{"formula": "K₃ClBr₂", "sg": "P6̄m2", "case": "P6̄m2 ordering, 19% unlike pairs", "xc": "PET-OMAD-S (machine-learned potential)", "ΔHf [eV atom⁻¹]": -1.85}
{"formula": "TaNbO₅", "sg": "Pm", "xc": "PW91", "ΔHf [eV atom⁻¹]": -2.77}
{"formula": "YNbO₄", "sg": "P4̄m2", "xc": "r²SCAN+D3(BJ)-ATM", "ΔHf [eV atom⁻¹]": -3.25}
{"formula": "TaSiC₂", "sg": "Pm", "xc": "PET-OMAD-S (machine-learned potential)", "ΔHf [eV atom⁻¹]": 0.06}
{"formula": "LiTaO₃", "sg": "P4/mbm", "xc": "SCAN", "remark": "doubtful: it includes the strain energy of another functional's geometry", "ΔHf [eV atom⁻¹]": -2.87, "observed": "LiTaO3 (rhombohedral, R3c): formation enthalpy = -1416 kJ/mol (powder, 298 K, oxide melt solution calorimetry with thermochemical cycle)"}
{"formula": "CdHgBe2S4", "sg": "P3m1", "xc": "DFT (r2SCAN)", "ΔHf [eV atom⁻¹]": -0.72}
{"formula": "La₃Sc₃Tl₂C₂", "sg": "P4̄m2", "xc": "DFT (PBE)", "remark": "doubtful: it includes the strain energy of another functional's geometry", "ΔHf [eV atom⁻¹]": -0.32}
{"formula": "Cu₂FeTiSe₄", "sg": "I4̄2m", "xc": "DFT (r2SCAN)", "ΔHf [eV atom⁻¹]": -0.58}